{"formula": "ordered CdTe0.5Se0.25S0.25", "sg": "I-4, No. 82", "xc": "r2SCAN+rVV10", "volume [Å³ per atom]": 30.4}
{"formula": "Ca3PbSe4", "sg": "R-3m", "xc": "r2SCAN+rVV10", "volume [Å³ per atom]": 26.7}
{"formula": "LaTe3", "sg": "Cmcm, No. 63", "xc": "rev-vdW-DF2", "volume [Å³ per atom]": 32.1}
{"formula": "NaNdPdO3", "sg": "C2/m, No. 12", "xc": "DFT (r2SCAN)", "volume [Å³ per atom]": 13.8}
{"formula": "α-Zr", "xc": "r2SCAN+rVV10", "volume [Å³ per atom]": 23.3, "measured": "volume = 23.28 Å³/atom (diffraction)"}
{"formula": "Sb3Se4", "sg": "C2/m, No. 12", "xc": "r2SCAN+rVV10", "volume [Å³ per atom]": 27.6}
{"formula": "Li2SrTa2O7", "sg": "I4/mmm", "xc": "DFT (r2SCAN)", "volume [Å³ per atom]": 11.8, "measured": "volume = 11.83 Å³/atom (diffraction)"}
{"formula": "AlTeBr", "sg": "Pnnm, No. 58", "xc": "r2SCAN+rVV10", "volume [Å³ per atom]": 31.8}
{"formula": "Ca3Ga2Si3O12 garnet", "xc": "hybrid DFT (HSE06)", "volume [Å³ per atom]": 10.8, "measured": "volume = 10.85 Å³/atom (diffraction)"}
{"formula": "Ba2CuO4", "sg": "I4/mmm, No. 139", "xc": "r2SCAN+rVV10", "volume [Å³ per atom]": 14.6}
{"formula": "TaW3BeB3", "sg": "Pmm2, No. 25", "xc": "DFT (r2SCAN)", "volume [Å³ per atom]": 10.8}
{"formula": "MoCr11Si24", "sg": "F222", "xc": "r2SCANh", "volume [Å³ per atom]": 11.6}
{"formula": "Cs2Zn3S4", "sg": "Ibam, No. 72", "xc": "r2SCAN+rVV10", "volume [Å³ per atom]": 25.1}
{"formula": "ThSb", "sg": "Fm-3m", "xc": "DFT (r2SCAN)", "volume [Å³ per atom]": 32.4, "measured": "volume = 31.52 Å³/atom (diffraction)"}
{"formula": "Li4Mn3Ti5O16", "sg": "Pm, No. 6", "xc": "r2SCAN+U", "volume [Å³ per atom]": 10.7}
{"formula": "HgMnCl4", "sg": "P2/m, No. 10", "xc": "r2SCAN+rVV10", "volume [Å³ per atom]": 24.1}